Computed values

Crystal & Space group & Case & Method & Remark & Result & experimental value \\
\hline
Ag$_2$Cu$_3$Ta & No. 99 & at 8 gigapascals & TM & doubtful: the cell isn't fully relaxed & DOS within ~0.2 eV of E$_F$ 0.504 states/eV per atom & - \\
VHf2S2Se4 & C2 & - & r2SCAN+rVV10 & - & enthalpy of formation -1.4 eV per atom & - \\
AsAu$_2$BBa & No. 107 & - & GGA-PBEsol & - & Drude plasma energy ħω_p averaged over directions 2.635 eV; ω$_p$ (basal plane) 3.132 eV; free-carrier plasma energy in the c direction 1.100 eV; direction-averaged resistivity scaling figure of merit (ρ$_{0λ}$) 36.33 10⁻¹⁶ Ω m²; bulk resistivity × MFP, basal plane 27.23 10⁻¹⁶ Ω m²; ρλ along the c-axis 109.6 10⁻¹⁶ Ω m² & - \\
ordered ZrS$_{1.25}$Se$_{0.75}$ & No. 6 & - & rVV10 & - & hole effective mass (harmonic mean over directions) 0.420 m0; G$_{VRH}$ 22.92 GPa; VRH-averaged elastic modulus E 56.86 GPa; Poisson's ratio ν$_H$ in the Hill approximation 0.241 & - \\
hexagonal TeZn & No. 186 & under biaxial strain of +2% in the (11$\bar{2}$0) plane & GLLB-SC & - & calculated electronic band gap 1.5 eV & TeZn (P63mc): band gap = 2.3 eV (nanostructure, micro-photoluminescence of single nanowires at room temperature) \\
AgAlSe2 & P42/m & - & MACE-MPA-0 (machine-learned potential) & - & lowest ω$_{opt}$(Γ) (< 0 if imaginary) 39.91 cm⁻¹ & - \\
Sc$_3$Zr & No. 25 & - & optB88-vdW & - & volume per atom 23 Å3/atom & - \\
Al$_2$NiTi & No. 63 & - & GGA-PBEsol & - & G$_{VRH}$ 70.13 GPa; VRH-averaged elastic modulus E 179.8 GPa; Poisson's ratio ν$_H$ in the Hill approximation 0.282; longitudinal wave velocity of the polycrystalline aggregate 7.017 km s⁻¹; transverse elastic wave velocity in the polycrystal 3.868 km s⁻¹; Debye temperature from elastic constants 529.8 K & - \\
GaGe$_2$InO$_7$ & No. 74 & - & HSE06 hybrid DFT & doubtful: the cell and its end members may not have kept one structure & excess enthalpy over a mechanical mixture of Fd$\bar{3}$m In$_2$Ge$_2$O$_7$ and Fd$\bar{3}$m Ga$_2$Ge$_2$O$_7$ -5.217 meV/atom & - \\
Ti$_2$Zn & No. 194 & - & HSE06 hybrid DFT & - & Poisson's ratio ν$_H$ in the Hill approximation 0.325; longitudinal wave velocity of the polycrystalline aggregate 5.766 km s⁻¹; transverse elastic wave velocity in the polycrystal 2.934 km s⁻¹; Debye temperature from elastic constants 388.0 K & - \\
sinoite (N$_2$OSi$_2$) & - & under biaxial strain of +0.8% in the (100) plane & GW (G₀W₀@PBEsol) & - & calculated smallest valence-to-conduction band gap at the same k-point 7.033 eV & - \\
AsLiRhY & No. 216 & - & r2SCAN50 & - & calculated electronic band gap 2.5 eV & - \\
Cl$_2$SSr$_2$ & No. 164 & - & HSE06+D3 & without LO-TO splitting & highest Γ-point phonon frequency 236 cm⁻¹ & - \\
AlSiTi & No. 189 & at the lattice parameters of ScAlSi & AM05 & - & DOS within ~0.2 eV of E$_F$ 0.863 states/eV per atom & - \\
O$_4$PtSe & No. 82 & - & r2SCAN meta-GGA & - & CBM effective mass 0.66 m0 & - \\
LiScSe$_2$ & No. 164 & - & rSCAN & - & CBM effective mass 0.65 m0 & - \\
AgGeSeS2 & C2/m & +1.5% biaxial strain in the (001) plane & r2SCAN+SOC & - & DOS within ~0.2 eV of E$_F$ 0.604 states/eV per atom & - \\
FSY & No. 62 & - & r2SCAN meta-GGA & - & static relative permittivity 11 & - \\
Cl$_4$F$_2$Na$_2$Sn & No. 12 & - & SevenNet-0 (machine-learned potential) & doubtful: the cell and its end members may not have kept one structure & excess enthalpy over a mechanical mixture of P$\bar{3}$1m Na$_2$SnF$_6$ and P$\bar{3}$1m Na$_2$SnCl$_6$ 24.39 meV/atom & - \\
H$_6$Mg$_2$Sr & No. 162 & under biaxial strain of -0.75% in the (11$\bar{2}$0) plane & DFT-LDA & - & calculated smallest valence-to-conduction band gap at the same k-point 2.518 eV & - \\
SbTe$_2$Tl & No. 160 & - & RPA@r2SCAN & - & enthalpy of formation -0.2 eV per atom & - \\
InO$_4$V & No. 88 & at the lattice parameters of ScVO$_4$ & r2SCAN+D3(BJ) & - & calculated smallest valence-to-conduction band gap at the same k-point 2.197 eV & - \\
ordered PtSi$_{0.25}$Ge$_{0.75}$ & No. 160 & at the lattice parameters of Sn$_4$SiGe$_3$ & r2SCAN meta-GGA & - & calculated electronic band gap 0.0 eV & - \\
Cl$_3$FNbRb$_2$ & No. 71 & - & SCAN+rVV10 & - & DOS within ~0.2 eV of E$_F$ 0.670 states/eV per atom & - \\